Computed values

Calculations on NaCo2Mo2O10H3 (space group C2/m) with HSE06 yield an electronic permittivity of 3.38, a refractive index of 1.84, a birefringence of 0.108, a reflectance below the gap of 0.087 and an electronic polarisability of 21.4 Å³ per formula unit.
Calculations on monoclinic Na2CuP4O12 (space group C2/c) with HSE06 yield an electronic permittivity of 2.40, a refractive index of 1.55, a birefringence of 0.040, a reflectance below the gap of 0.046 and an electronic polarisability of 18.4 Å³ per formula unit.
Calculations on Ca5TeSe4 (space group I4/m) with r²SCAN and r²SCAN+rVV10 yield an electronic permittivity of 5.29, an ionic permittivity of 6.01, a refractive index of 2.30, a birefringence of 0.000, a reflectance below the gap of 0.155 and an electronic polarisability of 38.0 Å³ per formula unit.
Calculations on monoclinic Ga2AlTe3 (space group C2/m) with HSE06 yield an electronic permittivity of 7.77, a refractive index of 2.79, a birefringence of 0.395, a reflectance below the gap of 0.223 and an electronic polarisability of 30.6 Å³ per formula unit.
With HSE06, we obtain for monoclinic Ca2MnTiO6 (space group P2_1/c) an electronic permittivity of 5.74, a refractive index of 2.40, a birefringence of 0.014, a reflectance below the gap of 0.169 and an electronic polarisability of 15.7 Å³ per formula unit.
With r²SCAN and r²SCAN+rVV10, we obtain for monoclinic CuScTe2 (space group C2/m) an electronic permittivity of 13.8, an ionic permittivity of 7.21, a refractive index of 3.72, a birefringence of 0.090, a reflectance below the gap of 0.332 and an electronic polarisability of 19.4 Å³ per formula unit.
With r2SCAN, we obtain for monoclinic Na2BeSiO4 (space group P2_1/c) an electronic permittivity of 2.49, an ionic permittivity of 4.04, a refractive index of 1.58, a birefringence of 0.011, a reflectance below the gap of 0.050 and an electronic polarisability of 6.80 Å³ per formula unit.
Calculations on α-zinc diphosphide with r2SCAN yield an electronic permittivity of 9.04, an ionic permittivity of 0.90, a refractive index of 3.01, a birefringence of 0.116, a reflectance below the gap of 0.251 and an electronic polarisability of 10.2 Å³ per formula unit. Experiment gives it a refractive index of 3.115 (single crystal, at 632.8 nm, along c, 293 K).
Calculations on monoclinic LaCuSe2 (space group P2_1/c) with r2SCAN yield an electronic permittivity of 9.28, an ionic permittivity of 9.85, a refractive index of 3.05, a birefringence of 0.172, a reflectance below the gap of 0.256 and an electronic polarisability of 16.4 Å³ per formula unit.
Calculations on β-CdP2 (space group P43212) with HSE06 yield an electronic permittivity of 8.15, a refractive index of 2.85, a birefringence of 0.096, a reflectance below the gap of 0.231 and an electronic polarisability of 11.8 Å³ per formula unit. As measured, CdP2 (P43212) has a refractive index of 3.281 (single crystal, at 632.8 nm, along c, 293 K). As measured, CdP2 (tetragonal) has an electronic permittivity of 8.1 (single crystal, in the basal plane, 300 K, infrared reflectivity oscillator fit).
With HSE06, we obtain for CaWON2 (space group Pmc21) an electronic permittivity of 6.67, a refractive index of 2.58, a birefringence of 0.615, a reflectance below the gap of 0.195 and an electronic polarisability of 10.0 Å³ per formula unit.
Calculations on alpha-potassium tetrahydroaluminate with r2SCAN yield an electronic permittivity of 2.59, an ionic permittivity of 4.96, a refractive index of 1.61, a birefringence of 0.011, a reflectance below the gap of 0.054 and an electronic polarisability of 7.52 Å³ per formula unit.
With r2SCAN, we obtain for Ba2ZnN2 (space group I4/mmm) an electronic permittivity of 6.36, an ionic permittivity of 22.3, a refractive index of 2.52, a birefringence of 0.649, a reflectance below the gap of 0.187 and an electronic polarisability of 17.2 Å³ per formula unit.
Calculations on SrLaAgSe2S (space group Cmcm) with HSE06 yield an electronic permittivity of 6.13, a refractive index of 2.48, a birefringence of 0.097, a reflectance below the gap of 0.180 and an electronic polarisability of 23.5 Å³ per formula unit.
Calculations on monoclinic AgAlTeS (space group Cc) with HSE06 yield an electronic permittivity of 6.23, a refractive index of 2.50, a birefringence of 0.085, a reflectance below the gap of 0.183 and an electronic polarisability of 15.3 Å³ per formula unit.
Calculations on BaAg2SiSe3S (space group P1) with r²SCAN and r²SCAN+rVV10 yield an electronic permittivity of 6.39, an ionic permittivity of 5.18, a refractive index of 2.53, a birefringence of 0.205, a reflectance below the gap of 0.188 and an electronic polarisability of 30.6 Å³ per formula unit.
With r2SCAN, we obtain for tetragonal dilithium oxide (space group P4_2/mnm) an electronic permittivity of 2.81, an ionic permittivity of 4.30, a refractive index of 1.68, a birefringence of 0.126, a reflectance below the gap of 0.064 and an electronic polarisability of 2.52 Å³ per formula unit. As measured, Li2O (Fm-3m) has an electronic permittivity of 2.68 (infrared reflectivity). As measured, Li2O (antifluorite (C1), Fm-3m) has a refractive index of 1.644 (at 589 nm).
Calculations on wurtzite-stannite Li2CdGeS4 with HSE06 yield an electronic permittivity of 4.39, a refractive index of 2.10, a birefringence of 0.107, a reflectance below the gap of 0.125 and an electronic polarisability of 21.6 Å³ per formula unit.
With r²SCAN+U+rVV10 and HSE06, we obtain for monoclinic MoSeCl3 (space group C2/c) an electronic permittivity of 4.59, an ionic permittivity of 1.93, a refractive index of 2.14, a birefringence of 0.342, a reflectance below the gap of 0.132 and an electronic polarisability of 16.1 Å³ per formula unit.
With r2SCAN, we obtain for K2SnCl4·H2O (space group Pnma) an electronic permittivity of 2.90, an ionic permittivity of 7.05, a refractive index of 1.70, a birefringence of 0.089, a reflectance below the gap of 0.068 and an electronic polarisability of 21.1 Å³ per formula unit.
Calculations on orthorhombic Ba2GaSbS5 (space group Pnma) with HSE06 yield an electronic permittivity of 5.41, a refractive index of 2.33, a birefringence of 0.078, a reflectance below the gap of 0.159 and an electronic polarisability of 34.3 Å³ per formula unit.
With r²SCAN+U and HSE06, we obtain for orthorhombic Mg2MnO4 (space group Cmmm) an electronic permittivity of 3.97, an ionic permittivity of 5.92, a refractive index of 1.99, a birefringence of 0.517, a reflectance below the gap of 0.110 and an electronic polarisability of 8.55 Å³ per formula unit.
Calculations on trigonal SrZn2F6 (space group P-31m) with r2SCAN yield an electronic permittivity of 2.18, an ionic permittivity of 5.26, a refractive index of 1.48, a birefringence of 0.023, a reflectance below the gap of 0.037 and an electronic polarisability of 8.59 Å³ per formula unit.
With HSE06, we obtain for orthorhombic ZnAlF5·2H2O (space group Imma) an electronic permittivity of 2.05, a refractive index of 1.43, a birefringence of 0.041, a reflectance below the gap of 0.032 and an electronic polarisability of 7.45 Å³ per formula unit.
Calculations on LiGaO2 (space group Pna21) with HSE06 yield an electronic permittivity of 2.98, a refractive index of 1.73, a birefringence of 0.027, a reflectance below the gap of 0.071 and an electronic polarisability of 4.08 Å³ per formula unit. Experimentally, it has an electronic permittivity of 3.03 (along a, by spectroscopic ellipsometry) and a refractive index of 1.7578 (single crystal, at 660 nm, middle principal value).
Calculations on Mg4Se3S (space group Pm-3m) with r2SCAN yield an electronic permittivity of 5.53, an ionic permittivity of 14.1, a refractive index of 2.35, a birefringence of 0.000, a reflectance below the gap of 0.163 and an electronic polarisability of 22.7 Å³ per formula unit.
Calculations on cubic Cs2CdFe(CN)6 (space group Fm-3m) with r2SCAN (remark: has imaginary modes) yield an electronic permittivity of 2.81, a refractive index of 1.68, a birefringence of 0.000, a reflectance below the gap of 0.064, an electronic polarisability of 27.6 Å³ per formula unit and a highest polar longitudinal frequency of 2142 cm-1.
Calculations on monoclinic LiSr2Al(CN2)4 (space group C2/c) with HSE06 yield an electronic permittivity of 3.01, a refractive index of 1.74, a birefringence of 0.449, a reflectance below the gap of 0.072 and an electronic polarisability of 21.7 Å³ per formula unit.
Calculations on cubic Ba2InSbO6 (space group Fm-3m) with HSE06 yield an electronic permittivity of 4.04, a refractive index of 2.01, a birefringence of 0.000, a reflectance below the gap of 0.113 and an electronic polarisability of 17.1 Å³ per formula unit.
Calculations on monoclinic Tl3BS3 (space group P2_1/m) with HSE06 yield an electronic permittivity of 6.84, a refractive index of 2.61, a birefringence of 0.286, a reflectance below the gap of 0.200 and an electronic polarisability of 28.7 Å³ per formula unit.
With r²SCAN+U and HSE06, we obtain for tetragonal GeVO4 (space group I4_1md) an electronic permittivity of 5.57, an ionic permittivity of 30.9, a refractive index of 2.36, a birefringence of 0.042, a reflectance below the gap of 0.164 and an electronic polarisability of 8.27 Å³ per formula unit.
Calculations on monoclinic Mg2NiNb2O8 (space group C2/c) with r²SCAN+U and HSE06 yield an electronic permittivity of 4.15, an ionic permittivity of 10.8, a refractive index of 2.04, a birefringence of 0.077, a reflectance below the gap of 0.117 and an electronic polarisability of 17.4 Å³ per formula unit.